DFT results

| Formula | Space group | Case | Functional | Result | experimental value |
|---|---|---|---|---|---|
| monoclinic (H₃O)Cl₃ | Cm | - | r²SCAN+D4 | enthalpy of formation -0.70 eV per atom | - |
| half-Heusler LiCdAs | - | - | r²SCANh | volume 20.5 Å^3/atom | - |
| rhombohedral TlSnF₇ | R3 | - | optB86b-vdW | theoretical density 5.97 g/cm3; energy relative to the most stable decomposition products 86 meV/atom | - |
| ZnGaBS4 | P222 | - | r²SCANh | computed band gap 2.97 eV | - |
| Cs2Au2ICl5 | Pmm2 | - | HSE06 hybrid DFT | computed direct gap Eg^dir 0.62 eV | - |
| rock-salt TiC | Fm3̄m | - | r2SCAN meta-GGA | enthalpy of formation -0.98 eV per atom | formation enthalpy = -0.952 eV/atom (cubic face-centered) |
| cubic Ni₆Cd₂B | Fm3̄m | - | DFT (PBE) | enthalpy of formation -0.08 eV per atom | - |
| tetragonal Ni₂O(PO₄) | I4₁/amd | - | r2SCAN meta-GGA | volume 10.3 Å^3/atom | - |
| Ce2(CN2)N2 | P-3m1 | - | r²SCAN+rVV10 | bulk elastic modulus 126 GPa | - |
| orthorhombic NiBeB | Pnma | nonmagnetic calculation | r2SCAN meta-GGA | volume 8.0 Å^3/atom | - |
| cubic V₅Pd | F4̄3m | - | DFT (PBE) | largest site-resolved magnetic moment 1.31 μ_B; saturation magnetisation μ_0M_s 0.24 T; Fermi-level spin polarization magnitude 4 %; ferromagnetic stabilization energy relative to the lowest competing magnetic order 24 meV per magnetic atom | - |
| monoclinic NiCoO₄ | P2/m | - | r2SCAN meta-GGA | theoretical density 4.93 g/cm3; energy relative to the most stable decomposition products 59 meV/atom; cohesive energy (E_coh) 4.40 eV per atom | - |
| ThUP2 | R-3m | - | DFT (PBE) | volume 23.4 Å^3/atom | - |
| orthorhombic EuTa₂O₆ | Pnma | - | r2SCAN meta-GGA | total magnetic moment per atom 0.00 μB per atom | - |
| monoclinic Lu₅Os₃Ir₈B₂ | C2/m | nonmagnetic calculation | r2SCAN meta-GGA | enthalpy of formation -0.69 eV per atom | - |
| tetragonal GdBiV₂O₈ | I4̄ | - | r2SCAN meta-GGA | enthalpy of formation -2.67 eV per atom | - |
| PbTeS11 | P1 | - | DFT (PBE) | computed direct gap Eg^dir 2.12 eV | - |
| orthorhombic HfVF₈ | Cmmm | - | r²SCAN+rVV10 | volume 12.2 Å^3/atom | - |
| orthorhombic Y₂BiAlO₆ | Cmc2₁ | - | r2SCAN meta-GGA | volume 13.8 Å^3/atom | - |
| BaFeO3 | P63mc | - | r²SCAN+U | largest site-resolved magnetic moment 3.78 μ_B; saturation magnetisation μ_0M_s 0.00 T; ferromagnetic stabilization energy relative to the lowest competing magnetic order -21 meV per magnetic atom | BaFeO3 (cubic perovskite, Pm-3m): saturation moment per atom = 0.7 μB (powder, in a saturating field, magnetisation) |
| hexagonal Ba₂O(O₂) | P6̄m2 | - | HSE06 hybrid DFT | computed band gap 2.80 eV | - |
| rhombohedral Co₄Ga₃Ge | R3 | - | r2SCAN meta-GGA | computed band gap 0.00 eV | - |
| BaMnS3 | P63/mmc | - | r²SCAN+rVV10 | computed band gap 0.17 eV | - |
| tetragonal Cs₂TlICl₄ | P4/mmm | - | HSE06 hybrid DFT | computed direct gap Eg^dir 2.69 eV | - |
| tetragonal K₂NaMnF₆ | I4/m | - | r²SCAN+U | computed band gap 1.44 eV | - |
| tetragonal LaNiSn₃ | I4mm | - | r2SCAN meta-GGA | volume 24.1 Å^3/atom | - |
| CaBeF4 | I41/amd | - | PBE0 | computed direct gap Eg^dir 11.05 eV; theoretical density 2.85 g/cm3 | - |
| orthorhombic KTiF₄ | Immm | - | r²SCAN+U | enthalpy of formation -3.50 eV per atom | - |
| tetragonal BaMgSbF | P4/nmm | - | HSE06 hybrid DFT | computed direct gap Eg^dir 1.76 eV; theoretical density 4.81 g/cm3; energy relative to the most stable decomposition products -20 meV/atom | - |
| HoFeBS | P4/nmm | no spin | DFT (PBE) | volume 14.8 Å^3/atom | - |
| tetragonal Cu₆TaVS₈ | P4̄m2 | - | HSE06 hybrid DFT | computed direct gap Eg^dir 2.35 eV | - |
| orthorhombic MgPH₂Br | P222₁ | - | derived from G0W0 with the Bethe-Salpeter equation (from r²SCAN) | computed abs(Eg,opt − 4.4 eV) 0.31 eV | - |